Computed values

GeSc4Te7 in P-3m1 by rev-vdW-DF2 => computed minimum direct band gap 0.987 eV
platinum (Pt) in Fm-3m by EAM (force field) => bulk elastic modulus 281 GPa [expt.: bulk modulus 276.4 GPa (300 K)]
Zr2PtNi in Amm2, -1.5% biaxial strain in the (001) plane by PET-OMAD-S (machine-learned potential) => mean atomic volume 17 Å3/atom
Zr7C3N4 in C2/m, -1.6% biaxial strain in the (001) plane by DFT (PBE) => electronic DOS in a window of about ±0.4 eV centered on the Fermi energy 0.266 states/eV per atom, strain energy E_s 10.66 meV atom⁻¹, average in-plane stress (tensile positive) -8.501 GPa
KNaI2 in R-3m, -1.5% biaxial strain in the (0001) plane by DFT (PBEsol) => strain energy E_s 1.295 meV atom⁻¹, average in-plane stress (tensile positive) -0.320 GPa
Pb4CGe3 in Amm2 by TPSS (remark: doubtful: it includes the strain energy of another functional's geometry) => E_f 0.7 eV per atom
MgPb2TeO6 in Fm-3m by r2SCAN meta-GGA => mean atomic volume 13 Å3/atom [expt.: volume 12.72 Å³/atom (diffraction)]
Hf2TiVO8 in P2, +2.4% uniaxial strain along [010] by DFT (PBEsol) => longest Hf bond length in the first coordination shell 2.087 Å, average transverse strain -1.020 %
ordered Bi2S1.5Te1.5 in C2/m by PBE+D3(BJ) => mass density 7.197 g/cc, average nearest-neighbor distance 2.861 Å, cell parameter a 20.33 Å, lattice parameter b 4.189 Å, c lattice constant 7.148 Å, β angle of the conventional unit cell 94.44 deg
ordered In0.5Al0.5Bi in Pmmm, +3.6% shear strain between [001] and [100] by PET-OMAD-S (machine-learned potential) => strain energy E_s 1.903 meV atom⁻¹, shear stress 0.639 GPa
NiCu2O4 in I41/a by DFT-LDA => mean atomic volume 9 Å3/atom
lithium nitrate (LiNO3) in R-3c by DFT-LDA => mean atomic volume 9 Å3/atom